Calculated properties

orthorhombic InAlP₂ (Pmn2₁) was studied in PBEsol, where its calculated VBM–CBM gap equals 1.46 eV. Experiment gives In0.5Al0.5P (zincblende random alloy, F-43m) a smallest direct gap of 2.6 eV (film, low-temperature optical absorption).

orthorhombic Si₂Ge₃C (Imm2) (applied [010]–[100] shear of +2.25%) was studied in LDA, where its average DOS within approximately ±0.2 eV of the Fermi level equals 0.032 states/eV per atom, its E(ε) − E(0) equals 1.533 meV atom⁻¹ and its σ_shear equals 1.271 GPa.